Stillinger-Weber (force field) gives Cd4HgSe5 (space group Cm) (remark: without LO-TO splitting) a top optical phonon of 255 cm⁻¹.
DFT-PBEsol gives KLaSnTiO6 (space group F-43m) a calculated band gap of 2.95 eV.
DFT (r2SCAN) gives InGaAl2O6 (space group R3) (uniaxially strained by +3% along [11-20]) a mean electron mass of 0.31 electron masses.
DFT-PBE gives a sheet of HfTiSiGeTe8 an energy of formation of -0.40 eV per atom.
DFT (LDA) gives Rb2LiBiCl6 (space group P4/mmm) a hole mass (harmonic mean over directions) of 0.199 m_e.
DFT-PBEsol gives TiNbN2 (space group P4/mmm) (uniaxially strained by +0.5% along [001]) a lattice constant a of 3.039 Å, a lattice constant c of 4.317 Å, a density of 7.028 g/cm³, a mean distance to the nearest neighbour of 2.149 Å, a shortest distance from Nb to its first shell of neighbours of 2.149 Å and a longest distance from Nb to its first shell of neighbours of 2.159 Å.
DFT-PBEsol predicts that Al2PSb (space group P-4m2) has a volume of 24.6 Å³ per atom.
DFT-PBE gives LiFeS2O8 (space group C2/m) (remark: doubtful: it includes the strain energy of another functional's geometry) an energy of formation of -1.40 eV per atom.
SevenNet-l3i5 (machine-learned potential) predicts that Ta2WN3 (space group R32) has an elastic constant C44 of 126.3 GPa, a Poisson's ratio (Hill average) of 0.297, a longitudinal speed of sound in a polycrystal of 5.710 km/s, a transverse speed of sound in a polycrystal of 3.067 km/s and an elastic Debye temperature of 465.8 K.
WC gives InAl3P4 (space group R3m) (+1.5% biaxial strain in the (10-10) plane) a volume of 22.3 Å³ per atom.
DFT-PBEsol predicts that L21 Ru2FeSi has a density of states within about 0.2 eV of the Fermi level of 0.719 states/eV per atom, a mean Fermi velocity of 3.190 10⁵ m/s, a spin polarisation near the Fermi level of 38.97 % and a largest spin moment on one atom of 2.843 μB. Experiment gives it an ordered moment of 3.7 μB (Heusler, L21/B2, for Fe, 4.2 K).
PW91 gives ScAlN2 (space group P-4m2) a mean electron mass of 0.64 electron masses.
DFT-PBE gives CuO (space group P4_2/mmc) (4 GPa) a lattice constant a of 2.920 Å, a lattice constant c of 5.170 Å, a density of 5.992 g/cm³, a mean distance to the nearest neighbour of 1.950 Å, a shortest distance from O to its first shell of neighbours of 1.950 Å and a longest distance from O to its first shell of neighbours of 1.950 Å. Experiment gives CuO (monoclinic, C2/c) at ambient pressure a density of 6.45 g/cm³ (293 K).
DFT (r2SCAN) predicts that shandite (Ni3Pb2S2) (-2% biaxial strain parallel to (0001)) has a strain normal to the (0001) plane of 2.135 %.
DFT-PBEsol predicts that LaCuS2 (space group P21/c) (at 4 GPa) has a longest distance from S to its first shell of neighbours of 2.462 Å and a change in volume of -4.645 %.
DFT (r2SCAN) gives HfNbTi2O8 (space group Cmm2) (2.5 GPa) a largest spin moment on one atom of 0.394 μB.
DFT-PBEsol predicts that In2GaN2As (space group Imm2) has an energy of formation of 0.01 eV per atom.
DFT-PBEsol gives Mo2CrN3 (space group R32) a density of 8.587 g/cm³, a mean distance to the nearest neighbour of 2.069 Å, a lattice constant a of 4.829 Å and a lattice constant c of 16.42 Å.
DFT-PBE predicts that La3RuAl2O9 (space group P4/mmm) (remark: doubtful: it includes the strain energy of another functional's geometry) has an energy of formation of -2.77 eV per atom.
PBEsol0 gives HfSeS (space group P-3m1) (+3% biaxial strain parallel to (0001)) a calculated band gap of 1.92 eV.
DFT (LDA) gives CuAu-ordered AgInSe2 (space group P-4m2) (+1.5% biaxial strain parallel to (110)) a lowest optical phonon at the zone centre (negative if imaginary) of 33.85 cm⁻¹.
hybrid DFT (HSE06) gives a 2D form of Bi3InSe3Te3 a calculated band gap of 1.35 eV.
PET-OMat-S+D3(BJ) (machine-learned potential) predicts that MgCaCl2Br2 (space group Cm) has a volume of 27.1 Å³ per atom.
HSE06@PBE gives Ge2BiSbTeSe4 (space group Cm) (-2.4% biaxial strain parallel to (100)) a calculated band gap of 0.34 eV.
DFT-PBEsol predicts that NiZn5O6 (space group P3m1) (-1% biaxial strain parallel to (0001)) (remark: doubtful) has a density of states within about 0.4 eV of the Fermi level of 0.180 states/eV per atom, a largest spin moment on one atom of 1.526 μB and an energy relative to the unstrained cell of 1.361 meV/atom.
PBE+D3(BJ) predicts that InAlO3 (space group Pm-3m) has a density of states within about 0.2 eV of the Fermi level of 0.247 states/eV per atom.
DFT-PBE predicts that Sr2BiNbO6 (space group I4/m) (remark: doubtful: it includes the strain energy of another functional's geometry) has an energy of formation of -2.41 eV per atom.
DFT-PBEsol predicts that cubic perovskite BaSnO3 has a lattice constant a of 4.135 Å, a density of 7.140 g/cm³ and a mean distance to the nearest neighbour of 2.239 Å. Experiment gives BaSnO3 (Pm-3m) a = 4.116 Å (cubic perovskite) and a density of 7.24 g/cm³.
DFT-PBEsol predicts that Ga7AlP8 (space group P-4m2) has a density of 3.927 g/cm³, a mean distance to the nearest neighbour of 2.357 Å, a lattice constant a of 3.852 Å, a lattice constant c of 21.74 Å and a mean distance from the P site to its 4 nearest neighbours of 2.357 Å.
DFT-PBE gives κ-carbide AlCo3C (remark: doubtful) a density of states within about 0.2 eV of the Fermi level of 0.523 states/eV per atom.
DFT-PBEsol predicts that TaPtSi4 (space group Amm2) has a volume of 14.4 Å³ per atom.
DFT-PBE predicts that Ga2Al2BP5 (space group R3m) (uniaxially strained by -3% along [11-20]) has a calculated smallest direct gap of 0.655 eV.